DFT results

We ran MACE-MPA-0 (machine-learned potential) on substitutional N on the O site (NO) in CsRbSn2O3 (space group R-3m) (1 in every 12 substituted) and found that its ΔE_sub is 4.33 eV.

We ran vdW-DF3-opt1 on Cs2PdTeSe (space group Pmc21) and found that its mean atomic volume is 33.9 Å3/atom.

When a Ta2W(001) slab (space group I4/mmm) (9.8 Å thick film) is calculated with r2SCAN+SOC, the surface energy is 2.87 J m⁻².

We ran DFT-PBEsol on the (001) surface of Ni6AuZn5 (space group P2/m) (12.5 Å film) (remark: doubtful: the cells may differ in a second way, such as a distortion that only some of them made, so their differences needn't come from the stated change) and found that its surface energy is 1.78 J m⁻².

When a neutral P-site vacancy (VP) in CoP2O7 (space group C2) (30-atom supercell) is calculated with DFT (r2SCAN) (remark: doubtful), the calculated energy separation between the highest filled and lowest empty states is 0.233 eV.

When PdCuIn4 (space group P4/mmm) is calculated with DFT (LDA), the calculated band gap is 0.00 eV.

We ran r2SCAN+D3(BJ)-ATM on substitutional Zr on the Ca site (ZrCa) in Ca2SnO4 (space group Pbam) (1 in every 8 substituted) and found that its calculated maximum bandgap in the neighbourhood of the Fermi energy is 1.945 eV and its calculated energy separation between the highest filled and lowest empty states is 0.973 eV. Experiment gives undoped Ca2SnO4 (Pbam) a band gap of 5.05 eV.

We ran hybrid DFT (HSE06) on a TaP(100) slab (space group I41md) (6.6 Å thick film) and found that its calculated band gap is 0.00 eV. In experiments on bulk TaP (I41md), the band gap is 0 eV (metallic, no gap).

When Be substituting for Al (site 1 of 3) in MoAl5 (space group P6322) (1 in 40) is calculated with DFT (r2SCAN), the electronic density of states near the Fermi level (within about 0.4 eV) is 0.186 states/eV per atom.

We ran DFT (LDA) on a La2C2O(010) slab (space group C2/c) (8.6 Å thick film) and found that its calculated band gap is 0.00 eV.

When substitutional Si on the Al site (SiAl) (next to 2 As and 2 P) in ordered In0.25Al0.75P0.5As0.5 (space group P-4m2) (1 in every 12 substituted) is calculated with DFT (r2SCAN), the lattice parameter a is 4.023 angstrom, the c lattice constant is 11.26 angstrom, the average distance from the dopant site to its 4 nearest neighbors is 2.361 angstrom and the ΔV/V (per-atom volumes) is -0.560 %.

When a neutral N-site vacancy (VN) (next to 4 In and 2 Sc) in ordered Sc0.5In0.5N (space group C2/c) (supercell size: 32 atoms, reference: pure elements) is calculated with hybrid DFT (HSE06) (remark: doubtful: it includes the strain energy of another functional's geometry), the formation energy is 2.62 eV.